crystal  space group  system  method  remark  bulk modulus B0 [GPa]  experiment
CdPbCl6  R-3  -  SevenNet-0+D3(BJ) (machine-learned potential)  -  27  -
tetragonal La₅Ag₄Si  P4/mmm, No. 123  -  PET-OMAD-S (machine-learned potential)  -  57  -
rhombohedral ordered In₀.₈Al₀.₂P₀.₂Sb₀.₈  R3m, No. 160  -  DFT (r2SCAN)  -  48  -
orthorhombic Ir₂PtNiSi₄  Amm2, No. 38  -  PET-OMat-S (machine-learned potential)  -  201  -
trigonal ordered ZnS₀.₂₅Te₀.₇₅  P3m1, No. 156  -  DFT (PBEsol)  -  55  -
TiMo2S2Se4  P3m1  at 0.5 GPa  r2SCAN+rVV10  -  49  -
CoSi  C2/m  -  DFT (r2SCAN)  -  214  CoSi (P213): bulk modulus = 207 GPa
YMgAsO  P4/nmm  -  DFT (PBEsol)  -  75  -
TlPdF3  Pm-3m  -  MACE-MPA-0 (machine-learned potential)  -  64  -
Na2ScSbS4  P2/m  -  DFT (PBEsol)  -  51  -
Cs4MgCdGe2  C2/m  -  PET-MAD-S 1.6+D3(BJ) (machine-learned potential)  -  13  -
orthorhombic Pd₅RhCo₁₀  C222, No. 21  -  PET-OMat-S (machine-learned potential)  -  150  -
monoclinic CuAg₂N  C2/m, No. 12  -  MACE-MPA-0 (machine-learned potential)  -  94  -
orthorhombic LaAuZn  Pnma, No. 62  -  PET-OMAD-S (machine-learned potential)  doubtful: it relaxed to a cell whose proportions differ from the given one's by over 8%  72  -
Pt2Zn4GaSi  P-6m2  -  PET-OMAD-S (machine-learned potential)  -  132  -
Fr2NiH4  I4/mmm  on the lattice of Fr2PtH4  hybrid DFT (HSE06)  -  9  -